Q: What does PET-MAD-S 1.6 (machine-learned potential) give for a two-dimensional crystal of TaTeSe (uniaxial strain ε_yy = +1.6%, y in-plane and ⊥ shortest lattice vector)?
A: The strain energy is 1.671 meV/atom and the uniaxial stress (tension positive) is 0.919 N/m.

Task: estimate the r2SCAN+rVV10 result for SrPbMn4O6 (space group Cmmm).
Answer: calculated bandgap 0.00 eV

Task: estimate the DFT-PBEsol result for ScLu2YO6 (space group R3, No. 146).
Answer: hole effective mass m_h* harmonically averaged over directions 1.210 m_e

Q: What does DFT-r2SCAN give for HfZr2TiO8 (space group P2)?
A: The average volume per atom is 13.5 Å^3/atom.

Q: What does DFT-PBEsol give for RuHfSr2O6 (space group I4/m, No. 87) (+1% isotropic strain within the (100) plane)?
A: The c lattice constant is 8.120 Å, the density is 7.135 g/cm^3, the ⟨d_NN⟩ is 2.116 Å, the minimum first-shell coordination distance d_min of Hf is 2.046 Å, the longest Hf–X distance (X = first-shell neighbor) is 2.063 Å and the out-of-plane strain normal to (100) is -0.857 %.

Task: estimate the CHGNet 0.3.0 (machine-learned potential) result for InHg (space group P-6m2, No. 187).
Answer: lowest Γ-point phonon frequency excluding acoustic modes (imaginary reported as negative) 19.66 cm⁻¹

Q: What does DFT-PBEsol give for Cu3Pt2Co3 (space group P4mm, No. 99) (under biaxial strain of -3% in the (001) plane, other dimensions fixed)?
A: The ⟨d_NN⟩ is 2.470 Å, the minimum first-shell coordination distance d_min of Co is 2.421 Å and the longest Co–X distance (X = first-shell neighbor) is 2.616 Å.

Q: What does PET-MAD-S 1.6 (machine-learned potential) give for TlAlSe2 (space group I4/mcm) (+1.5% biaxial strain in the (100) plane)?
A: The strain energy is 2.696 meV/atom and the mean in-plane stress σ_∥ (positive = tensile) is 1.050 GPa.

Task: estimate the DFT-PBEsol result for InLi3F6 (space group Fm-3m, No. 225) (remark: doubtful).
Answer: hole effective mass m_h* harmonically averaged over directions 2.729 m_e

Q: What does DFT-PBE give for SnSiGe2 (space group P3m1, No. 156)?
A: The heat of formation is 0.09 eV per atom.

Task: estimate the DFT-PBEsol result for SnCdPtCa (space group Amm2, No. 38) (-1.5% isotropic strain within the (010) plane).
Answer: average volume per atom 21.5 Å^3/atom

Q: What does DFT-r2SCAN give for C15 V2Zr?
A: The average volume per atom is 16.4 Å^3/atom.
In the lab, it shows a volume of 17.15 Å³/atom (diffraction).

Q: What does PBE+D3(BJ) give for Ti2S3Se (space group P-3m1, No. 164)?
A: The heat of formation is -1.34 eV per atom.

Task: estimate the DFT-PBEsol result for Al2NP (space group P3m1).
Answer: elastic modulus C44 48.81 GPa, polycrystalline Poisson's ratio ν (Hill average) 0.293, empirically predicted hardness H_V 8.455 GPa, polycrystalline longitudinal sound velocity 8.346 km/s, speed of sound (shear waves, polycrystal) 4.513 km/s and Debye characteristic temperature from elastic data 608.9 K

Task: estimate the DFT (LDA) result for ScInO3 (space group P63/mmc).
Answer: calculated bandgap 2.56 eV

Q: What does DFT (LDA) give for Sn3SeO6 (space group P-1, No. 2) (+1.6% isotropic strain within the (001) plane) (remark: doubtful)?
A: The hole effective mass m_h* harmonically averaged over directions is 2.251 m_e.

Q: What does revPBE give for cubic spinel zinc gallium oxide?
A: The calculated bandgap is 2.66 eV.

Task: estimate the DFT-PBE result for VYMg2O6 (space group Cc, No. 9).
Answer: calculated bandgap 2.21 eV
In the lab, VYMg2O6 (double perovskite) shows an optical gap of 2.9 eV.

Task: estimate the DFT-r2SCAN result for VMoTiN3 (space group Imm2, No. 44) (pressure: 9 GPa).
Answer: lattice parameter a 2.926 Å, unit cell dimension b 4.182 Å, c lattice constant 9.033 Å, density 7.115 g/cm^3, ⟨d_NN⟩ 2.051 Å and minimum first-shell coordination distance d_min of Ti 2.044 Å

Task: estimate the DFT-PBE result for Al3As2Sb (space group P3m1, No. 156) (remark: doubtful).
Answer: mean high-frequency relative permittivity 10.84 and mean long-wavelength refractive index 3.292

Q: What does r2SCAN+rVV10 give for Al4CuRu (space group Cmmm, No. 65)?
A: The DOS near E_F (about ±0.2 eV) is 0.292 states/eV per atom.

Q: What does DFT-r2SCAN give for Al2Mo3Ti3C4 (space group P3m1, No. 156)?
A: The lattice parameter a is 3.031 Å, the c lattice constant is 18.67 Å, the density is 5.966 g/cm^3, the ⟨d_NN⟩ is 2.220 Å, the minimum first-shell coordination distance d_min of C is 2.072 Å and the longest C–X distance (X = first-shell neighbor) is 2.220 Å.

Q: What does DFT-PBEsol give for Ga5P4As (space group Cm, No. 8)?
A: The calculated bandgap is 1.35 eV.
When Ga5P4As (alloy, F-43m) is measured, the band gap is 2.2 eV (300 K).

Task: estimate the RPBE result for calcium dichloride (space group Fm-3m, No. 225).
Answer: average volume per atom 27.1 Å^3/atom
In experiments on CaCl2 (Pnnm), the volume is 28.09 Å³/atom (diffraction).

Q: What does DFT-PBE give for lutetium orthoniobate (space group P21, No. 4)?
A: The heat of formation is -3.16 eV per atom.

Q: What does DFT (LDA) give for a two-dimensional crystal of ScSbSeTe2 (remark: doubtful)?
A: The CBM depth below vacuum is 4.05 eV.

Task: estimate the DFT-PBE result for Sn8AuCo (space group C222, No. 21) (remark: without LO-TO splitting).
Answer: highest optical phonon frequency at Γ 177 cm⁻¹

Task: estimate the MACE-MPA-0 (machine-learned potential) result for IrRu2HfO8 (space group C2/m, No. 12) (uniaxial strain ε = +1.2% along [100]).
Answer: average volume per atom 11.5 Å^3/atom

Q: What does non-SCC DFTB (tight binding) give for 4H-SiC (space group P63mc) (+1.5% biaxial strain in the (0001) plane)?
A: The lowest Γ-point phonon frequency excluding acoustic modes (imaginary reported as negative) is 196.2 cm⁻¹.

Task: estimate the DFT-PBEsol result for Ta2YScO8 (space group C2, No. 5).
Answer: hole effective mass m_h* harmonically averaged over directions 1.984 m_e

Task: estimate the PBE+D3(BJ) result for Al4Se3S (space group P3m1) (remark: without LO-TO splitting).
Answer: highest optical phonon frequency at Γ 471 cm⁻¹

Q: What does LAK give for NiNbSi (space group F-43m, No. 216)?
A: The lowest Γ-point phonon frequency excluding acoustic modes (imaginary reported as negative) is 244.9 cm⁻¹.